Simulation summary

When cesium lead iodide dibromide (Cmc2₁, no. 36) is calculated with r²SCAN, the V/N is 42 A^3/atom.
We ran PBEsol+SOC on ordered MoTaS₁.₅Te₂.₅ (P3m1, no. 156) and found that its mean density of states in a window of roughly ±0.4 eV centred on EF is 0.452 states/eV per atom, its maximum site-projected spin moment is 0.058 μ_B and its largest single-atom μ_orb (magnitude) is 0.010 μ_B.
When lanthanum zirconium oxide pyrochlore is calculated with SevenNet-l3i5 (machine-learned potential), the V/N is 15 A^3/atom. Measurements on it find a volume of 14.26 Å³/atom (diffraction).
We ran r²SCAN on Fe₃Ce₂LaGe₉ (Fmm2, no. 42) and found that its lattice parameter along the a axis is 6.063 Å, its cell parameter along the b axis is 18.20 Å, its c-axis length is 9.909 Å, its volumetric mass density is 7.537 g cm⁻³, its mean NN distance is 2.441 Å and its minimum distance from Ge to its nearest neighbors is 2.245 Å.